First-principles data

- AlBAs2(11-20) (R3m), 7.3 Å thick film: hybrid DFT (HSE06) computed minimum vertical band gap 1.731 eV
- FeCo2Pt (P4/mmm): DFT (r2SCAN) unit cell dimension a 3.660 angstrom, cell length c 3.717 angstrom
- Fe6Ga (C2/m): DFT-PBEsol net magnetic moment μ 1.85 μB/atom
- MgZrZn2(110) (P4/mmm), 8.7 Å thick film: DFT-PBEsol specific surface energy 1.32 J m⁻²
- chalcopyrite CuBSe2, Mn_B, on 1 of 10 sublattice sites: DFT-PBEsol net spin magnetization integrated over the cell 4 μ_B, maximum local spin moment 3.642 μ_B
- HfPdSi (Pnma), Sc_Hf, on 1 of 8 sublattice sites: r2SCAN+D3(BJ) substitution energy -0.06 eV
- Au6Ag5Ge(001) (Immm), 18.3 Å thick film: DFT-PBEsol computed electronic band gap 0.00 eV
- Ti5MnRh4(110) (P4/mmm), 4.2 Å thick film: DFT-PBEsol specific surface energy 2.23 J m⁻²
- SrNiGe2 (P2/m), neutral Ni interstitial, 32-atom cell, from the pure elements: DFT-PBEsol formation enthalpy 0.93 eV
- Fe6Pt5Ni (Immm): DFT-PBEsol mean density of states in a window of roughly ±0.4 eV centred on E_F 0.784 states/eV per atom, spin polarization P close to the Fermi level -27.40 %, Voigt–Reuss–Hill shear modulus 106.7 GPa, modulus of elasticity (Hill average) 277.2 GPa, maximum local spin moment 2.855 μ_B, Poisson's ratio (Hill) 0.299
- orpiment (As2S3) (P21/c), Te substituting for S (site 1 of 3), 1 in 24: HSE06+D3(BJ) computed largest E_g near the Fermi energy 2.581 eV, computed HOMO-LUMO energy gap ΔE_HL 2.581 eV [observed: undoped As2S3 (monoclinic alpha (orpiment), P21/c): band gap 2.7 eV (optical absorption)]
- Y3Cu3Sb4 (I-43d): TPSSh computed largest E_g near the Fermi energy 0.729 eV, computed HOMO-LUMO energy gap ΔE_HL 0.729 eV
- Co7Al11Ge (P1), dopants on nearby sites: DFT-PBEsol mean density of states in a window of roughly ±0.4 eV centred on E_F 0.532 states/eV per atom, pair interaction energy (negative = attractive) 0.374 eV
- ordered PbS0.5Se0.5 (I4_1/amd): r2SCAN+rVV10 computed minimum vertical band gap 0.554 eV [observed: PbS0.5Se0.5 (alloy, Fm-3m): band gap 0.33 eV (300 K)]
- InGaAl2P4 (I-42m), (100) surface, 11.1 Å film: DFT (r2SCAN) EA 4.10 eV
- ZrPt4Pd(010) (Cmcm), 5.9 Å thick film: DFT (r2SCAN) mean density of states in a window of roughly ±0.2 eV centred on E_F 0.743 states/eV per atom
- Ba2Zr3O8 (C2/m), Hf_Zr (site 1 of 2), on 1 of 6 sublattice sites: SOGGA11 computed largest E_g near the Fermi energy 4.256 eV, computed HOMO-LUMO energy gap ΔE_HL 4.256 eV
- PbAl2ZrO6 (R3), neutral Zr_Al (site 1 of 2), 70-atom supercell, elemental reference states: DFT-PBEsol formation enthalpy 0.79 eV
- ordered In0.125Al0.875As (Pmm2), neutral V_As (site 5 of 6), 32-atom supercell, elemental reference states: MACE-MPA-0 (machine-learned potential) formation enthalpy 3.56 eV
- TiMo2RuN4 (P-3m1), (11-20) surface, 5.7 Å film: DFT-PBEsol specific surface energy 2.34 J m⁻²
- Ru4Ir4Ni (I4/mmm): SevenNet-l3i5 (machine-learned potential) c44 154.5 GPa, Poisson's ratio (Hill) 0.349, longitudinal wave velocity of the polycrystalline aggregate 5.271 km/s, S-wave velocity of the polycrystalline material 2.538 km/s, Debye temperature derived from elastic moduli 352.7 K
- 2H-niobium diselenide, Cr_Nb, on 1 of 8 sublattice sites: DFT (r2SCAN) maximum local spin moment 2.717 μ_B
- Ca2NbN3 (Cmc21): r2SCAN+D3(BJ)-ATM (remark: doubtful: it includes the strain energy of another functional's geometry) heat of formation -1.45 eV/atom
- Mg2Cd2S3Te(11-20) (P3m1), 4.2 Å thick film: vdW-DF2 (remark: doubtful: it includes the strain energy of another functional's geometry) specific surface energy 0.33 J m⁻²